Task: estimate the r²SCAN result for an isolated sheet of Hf2S2TeSe.
Answer: mixing energy relative to isostructural HfSSe and HfSTe sheets 2.113 meV atom⁻¹

Q: What does SevenNet-0 (machine-learned potential) give for Al5Cu2Ni3 in C2/m?
A: The formation energy is -0.47 eV/atom.

Task: estimate the GGA-PBEsol result for the tetragonal ZrTiO4(100) surface in I-4m2 (5.8 Å slab).
Answer: IP 6.66 eV

Task: estimate the DFT-LDA result for the monoclinic Li2GaAlO4(010) surface in C2/m (5.8 Å slab).
Answer: IP 6.61 eV

Task: estimate the GGA-PBEsol result for the R8 Ge(11-20) surface (12.3-Å-thick slab passivated with hydrogen).
Answer: IP 4.26 eV

Task: estimate the GGA-PBE result for hexagonal InGa3N4 in P63mc.
Answer: a-axis lattice constant 6.619 angstrom and lattice parameter c 5.379 angstrom

Q: What does HSE06@PBE give for the As_{P} defect in zinc blende InP in F-43m (1 in every 16 substituted)?
A: The calculated max. energy gap near EF is 0.991 eV and the calculated gap between the highest occupied and lowest unoccupied levels is 0.991 eV.
Experimentally, undoped InP (zinc blende, F-43m) has a band gap of 1.34 eV (300 K).

Q: What does HSEsol give for the (100) surface of CdHgTe2 in Pmn21 (6.9 Å film)?
A: The calculated electronic band gap is 2.11 eV.

Q: What does r²SCAN give for orthorhombic Ga2Al2Bi3As in Fmm2 (remark: doubtful)?
A: The electronic DOS in a window of about ±0.4 eV centered on the Fermi energy is 0.028 states/eV per atom.

Q: What does PET-MAD-S 1.6 (machine-learned potential) give for trigonal Cd2HgS2Te in P3m1?
A: The lowest Γ-point phonon frequency excluding acoustic modes (imaginary reported as negative) is 24.91 cm^-1.

Task: estimate the vdW-DF2 result for the Hf_{Zr} defect in tetragonal ZrV2 in I41/amd (25% Hf doping, -1.2% biaxial strain in the (001) plane).
Answer: electronic DOS in a window of about ±0.4 eV centered on the Fermi energy 1.877 states/eV per atom

Task: estimate the PBE+D3(BJ) result for a sheet of Hf2ZrNb2S10 in Cm (2 layers).
Answer: average nearest-neighbour interatomic distance 2.502 angstrom, thickness between the outermost atoms 8.841 angstrom and mean interlayer distance 5.747 angstrom

Task: estimate the PET-MAD-S 1.6 (machine-learned potential) result for a neutral Rh vacancy in RhTe2 in Pa-3 (24-atom cell, Te-rich).
Answer: defect formation energy -0.53 eV

Task: estimate the r²SCAN result for trigonal CdHgCa2S4 in P3m1.
Answer: calculated max. energy gap near EF 1.183 eV and calculated gap between the highest occupied and lowest unoccupied levels 1.183 eV

Q: What does MACE-MPA-0 (machine-learned potential) give for A-type Lu2O3 in P-3m1?
A: The formation energy is -3.77 eV/atom.
Measurements on Lu2O3 (Ia-3) find a formation enthalpy of -1878 kJ/mol (powder, 298 K, combustion calorimetry).

Task: estimate the GGA-PBEsol result for the orthorhombic CaBi2(001) surface in Cmcm (6.8 Å slab).
Answer: average nearest-neighbour interatomic distance 3.240 angstrom, distance between the top and bottom atomic planes of the slab 4.733 angstrom and minimum distance between any two atoms 3.102 angstrom

Q: What does PBE+D3(BJ) give for monoclinic As2Sb2Se3Te3 in Cm?
A: The calculated max. energy gap near EF is 0.268 eV and the calculated gap between the highest occupied and lowest unoccupied levels is 0.268 eV.

Task: estimate the GGA-PBE result for the trigonal TiW2(11-20) surface in P-3m1 (8.9 Å slab).
Answer: electronic DOS in a window of about ±0.2 eV centered on the Fermi energy 1.055 states/eV per atom

Task: estimate the GGA-PBEsol result for Ti2Nb2C3N in I4/mmm.
Answer: electronic DOS in a window of about ±0.4 eV centered on the Fermi energy 0.319 states/eV per atom

Task: estimate the HSE06@PBE result for the (001) surface of cerussite (PbCO3) in Pnma (8.6 Å film).
Answer: E_vac − E_CBM 2.34 eV

Q: What does GGA-PBEsol give for the AlB2-type HfB2(11-20) surface (7.8 Å slab)?
A: The average nearest-neighbour interatomic distance is 1.996 angstrom, the distance between the top and bottom atomic planes of the slab is 6.385 angstrom and the minimum distance between any two atoms is 1.733 angstrom.

Q: What does GGA-PBEsol give for a neutral Cu vacancy (next to 5 Al and 7 Cu) in Cu3Al in P21/m (32-atom cell)?
A: The average outward movement of the atoms coordinating the defect site is -0.024 angstrom and the maximum host-atom displacement is 0.174 angstrom.

Q: What does GGA-PBEsol give for tetragonal Rb2CdI2Cl2 in I4/mmm (remark: doubtful)?
A: The directionally averaged hole effective mass (harmonic mean) is 3.047 m_e.

Q: What does GGA-PBEsol give for cubic VCoSi in F-43m?
A: The formation energy is -0.61 eV/atom.

Task: estimate the GGA-PBE result for trigonal Si2GeSn in P3m1.
Answer: formation energy 0.12 eV/atom

Task: estimate the r²SCAN result for the tetragonal MgZn4O5(100) surface in I-4 (10.8 Å slab).
Answer: E_vac − E_CBM 4.58 eV
Experiment gives Zn0.8Mg0.2O (P63mc) an electron affinity of 3.7 eV (film, UPS and UV-vis Tauc gap).

Task: estimate the GGA-PBEsol result for the (110) surface of Fe2NiSi in F-43m (5.9 Å film).
Answer: E_vac − EF 4.86 eV

Task: estimate the rigid-ion Morse (force field) result for a (001) slab of karrooite (MgTi2O5) (5.0 Å slab).
Answer: surface energy per unit area 1.44 J m⁻²

Task: estimate the GGA-PBE result for moncheite (PtTe2).
Answer: electronic DOS in a window of about ±0.4 eV centered on the Fermi energy 0.386 states/eV per atom

Task: estimate the r²SCAN+SOC result for a vanadium substitutional on Ta in hexagonal TaNbN2 in P-6m2 (1 in every 9 substituted).
Answer: electronic DOS in a window of about ±0.4 eV centered on the Fermi energy 0.174 states/eV per atom

Task: estimate the GGA-PBEsol result for the (110) surface of Hf5C2N3 in I4/mmm (4.5 Å film).
Answer: average nearest-neighbour interatomic distance 2.199 angstrom, distance between the top and bottom atomic planes of the slab 2.409 angstrom and minimum distance between any two atoms 2.159 angstrom

Task: estimate the HSE result for trigonal SnSi3 in P3m1.
Answer: calculated max. energy gap near EF 0.651 eV and calculated gap between the highest occupied and lowest unoccupied levels 0.651 eV